DFT results

Q: What does DFT-r2SCAN give for CrFeAs<sub>4</sub> (#10)?
A: The volume is 16 Å3/atom.

Task: estimate the DFT-r2SCAN result for Sc<sub>2</sub>OsZn (#225).
Answer: volume 17 Å3/atom

Q: What does DFT-r2SCAN give for LiRuIr<sub>2</sub>Zn<sub>2</sub> (#38) (ISPIN = 1)?
A: The volume is 13 Å3/atom.

Q: What does DFT-r2SCAN give for Cs<sub>2</sub>AgSnCl<sub>5</sub> (#46)?
A: The volume is 35 Å3/atom.

Q: What does DFT-r2SCAN give for TiSnO<sub>4</sub> (#35)?
A: The volume is 11 Å3/atom.

Task: estimate the DFT-r2SCAN result for Sr7W4O19 (C2/c).
Answer: volume 13 Å3/atom

Q: What does DFT-HSE06 give for Ruddlesden–Popper Ba<sub>3</sub>Sn<sub>2</sub>O<sub>7</sub>?
A: The volume is 15 Å3/atom.

In experiments on LiF (Fm-3m), the volume is 8.17 Å³/atom (diffraction).
Task: estimate the r2SCAN+U result for wurtzite LiF (ISPIN = 1).
Answer: volume 10 Å3/atom